Calculated properties

cotunnite-type CaH$_{2}$
functional: WC
computed minimum direct band gap: 3.594 eV

B$_{3}$GaN$_{3}$Sb (R3m, #160)
functional: WC
remark: doubtful: it includes the strain energy of another functional's geometry
formation enthalpy: -0.39 eV per atom

BiGe$_{2}$Sb$_{3}$Te$_{8}$ (C222, #21)
functional: DFT-HSE06
remark: doubtful: the step to a band edge, which was taken from another method's bands, may not hold here
computed energy gap: 0.00 eV

NbP (I4$_{1}$md, #109)
functional: DFT-PBEsol
lowest optical phonon frequency at Γ (imaginary shown as negative): 185.2 cm⁻¹

LuCo₂P₂ (I4/mmm, tetragonal)
functional: DFT-PBE
max. atomic spin moment m$_{s}$: 0.010 μB

ordered Cd$_{0.5}$Zn$_{0.5}$C$_{2}$N$_{2}$S$_{2}$ (I$\bar{4}$, #82), under biaxial strain of -1.2% in the (001) plane
functional: DFT-PBE
computed minimum direct band gap: 3.869 eV

GeSi3 (Pmc21)
functional: MS2
computed minimum direct band gap: 0.827 eV

ordered CdS$_{0.5}$Se$_{0.25}$Te$_{0.25}$ (Pmm2, #25)
functional: rev-vdW-DF2
density: 6.022 g cm⁻³
mean nearest-neighbor separation: 2.711 Å
length of lattice vector a: 3.880 Å
lattice constant b: 3.945 Å
lattice parameter c: 12.98 Å
mean first-shell distance ⟨R⟩ for the Cd site: 2.782 Å

CoNiCu (P3m1), -2% uniaxial strain along [1-100]
functional: EAM (force field)
average volume per atom: 11.2 Å^3/atom

O$_{6}$Pb$_{2}$ScTa (Amm2, #38), +4.5% biaxial (100) strain at constant perpendicular cell length
functional: SevenNet-0+D3(BJ) (machine-learned potential)
strain-induced change in total energy: 33.31 meV per atom
half-trace of the in-plane stress tensor (compression negative): 7.087 GPa

GdTaO4 (P2/c), +2% biaxial strain in the (001) plane
functional: PET-OMat-S (machine-learned potential)
average volume per atom: 13.3 Å^3/atom
measured: unstrained GdTaO4 (P2/c): volume 12.61 Å³/atom (diffraction)

MgO$_{6}$V$_{2}$ (C2/m, #12), pressurized to 2.5 GPa
functional: DFT-PBE
remark: without LO-TO splitting
top zone-centre optical mode: 995 cm⁻¹
measured: MgO6V2 (monoclinic brannerite-type, C2/m) at ambient pressure: highest zone-centre phonon 922 cm⁻¹ (powder, 300 K, Raman)

MoO$_{9}$Te$_{2}$ (Cmmm, #65)
functional: DFT (LDA)
computed energy gap: 0.48 eV

ordered CsBa$_{1.5}$Sr$_{1.5}$ (R3m, #160), ε_[0001] = +1%, uniaxial
functional: DFT-PBE
computed energy gap: 0.00 eV

Co$_{2}$FeP$_{2}$W (Pmc2$_{1}$, #26), under biaxial strain of -4.5% in the (001) plane
functional: DFT-PBE
magnetic moment: 0.47 μB/atom

LiGaF4 (P-43m)
functional: rSCAN
computed minimum direct band gap: 6.448 eV